Computed values

With r2SCAN, we obtain for the (011) surface of Sc2SeS2 in Immm a surface energy γ of 0.4 J m⁻².

With r2SCAN, we obtain for ScNb2O6 in P21/c an atomic volume of 12 Å3/atom.

In the lab, LiPt2 (Fd-3m) shows a volume of 18.29 Å³/atom (diffraction). Calculations on cubic LiPt2 in Fd-3m with r2SCAN yield an atomic volume of 17 Å3/atom.

With r2SCAN, we obtain for Ta36Al12BC12 in P1 (no spin) a density of 12.94 g/cc, an energy of cohesion of 7.50 eV/atom and a Fermi-level density of states of 0.31 per eV per atom.

With r2SCAN, we obtain for the monoclinic Mg2Na3S6Sb(131) surface in C2/m an ionisation energy of 5.6 eV.

With r²SCAN+rVV10, we obtain for the triclinic AgP15(1-10) surface in P-1 a surface energy γ of 0.2 J m⁻².

Calculations on Sc2Cl3 in C2/m with vdW-DF3-opt2 yield an exfoliation energy normalised by in-plane area of 17.8 meV Å⁻².

With r²SCAN+rVV10, we obtain for orthorhombic IrSiZr in Pnma an atomic volume of 16 Å3/atom.

Calculations on tetragonal Ag2BeS4Si in I-4 with HSE06 (on a learned potential's structures, which DFT didn't relax again where its forces were small, with any size correction from that potential's own relaxations, and in HSE06's lattice) yield an activation energy for silver migration in all three dimensions by the vacancy mechanism, calculated with HSE06 of 0.317 eV.

With r²SCAN+rVV10, we obtain for the L21 FeRu2Si(211) surface a surface energy γ of 3.1 J m⁻².

Calculations on orthorhombic CdCu2SSe3Si in Pmn21 with r²SCAN+rVV10 yield a shear modulus of 26 GPa and a modulus of elasticity in tension of 70 GPa.

With r2SCAN, we obtain for a neutral O vacancy in KNa2CuO2 in I4mm a ΔM_tot per vacancy of 0.00 μB.

Calculations on Sc5Sb2 in Cmcm with r²SCAN+rVV10 yield an elongation of the Wulff shape of 1.01, a flatness of the Wulff construction of 1.12, a ⟨γ⟩_Wulff of 1.177 J m⁻², a formation energy ΔEf for a 5 nm crystallite of -0.539 eV/atom and a sphericity Ψ of the equilibrium particle shape of 0.91.

Calculations on FeRh5Ga4 in R-3m with r2SCAN yield a density of 10.47 g/cc, an energy relative to the most stable decomposition products of -1 meV atom⁻¹, an energy of cohesion of 4.98 eV/atom and a Fermi-level density of states of 0.33 per eV per atom.

Calculations on rhombohedral O6ScY3 in R-3 with r2SCAN yield a density of 4.80 g/cc, an energy relative to the most stable decomposition products of -5 meV atom⁻¹ and an energy of cohesion of 7.22 eV/atom.

With r2SCAN, we obtain for LiMg6Cu in I4/mmm an atomic volume of 20 Å3/atom.

With r²SCAN+rVV10, we obtain for monoclinic CdCu2In2Se5 in Cm a net spin moment of 0.0 μB/atom.

With r2SCAN, we obtain for the monoclinic Ga16O32OsSn7(13-1) surface in Cm (remark: may be polar) a surface energy γ of 0.9 J m⁻².

With HSE06, we obtain for monoclinic BiHo5Te5 in C2/m (remark: 4f levels left out) a calculated electronic band gap of 0.0 eV.

With r2SCAN, we obtain for rocksalt yttrium phosphide a net spin moment of 0.0 μB/atom.

Calculations on hexagonal AlK6Na3Sb4 in P63/mmc with r²SCAN+rVV10 yield a net spin moment of 0.0 μB/atom.

Calculations on tetragonal SmVO4 (samarium vanadate) in I41/a with r2SCAN yield a shear modulus of 61 GPa and a modulus of elasticity in tension of 162 GPa.

With r2SCAN, we obtain for the monoclinic PSc3Te3(001) surface in P21/m a r2SCAN energy change on adsorption of H2O without dissociation of -0.86 eV.

With r2SCAN, we obtain for orthorhombic InMgY3 in Cmcm a compression modulus of 51 GPa.

With r2SCAN, we obtain for orthorhombic ordered In0.5Ga0.5O in Ima2 an atomic volume of 15 Å3/atom.

With r2SCAN, we obtain for Er4P3Te in P63/mmc a compression modulus of 89 GPa.

With r2SCAN, we obtain for tetragonal Ag5AlMg2 in P4/mmm a formation energy of -0.1 eV/atom.

With r2SCAN, we obtain for the orthorhombic Mg40N32PbZn7(101) surface in Imm2 (remark: may be polar) a surface energy γ of 1.4 J m⁻².

With r²SCAN+rVV10, we obtain for the (20-1) surface of SbTeSe in C2/m a surface energy γ of 0.2 J m⁻².

Calculations on the Al(i) defect in monoclinic ordered Hf0.5Zr2.5C2 in C2/m with r2SCAN yield an E_bind (single Al interstitial) of -2.27 eV, an insertion voltage for a single Al atom of -0.76 V, a volume change on inserting one Al atom of 19.2 Å³ and an Al-induced change in net cell magnetic moment (one atom added) of 0.00 μB.

With r2SCAN, we obtain for FeGe2 in I4/mcm an average energy of a set of vacancies of 1.29 eV.

Calculations on the orthorhombic Gd2Os(201) surface in Pnma with r²SCAN+rVV10 yield an electron work function of 3.0 eV.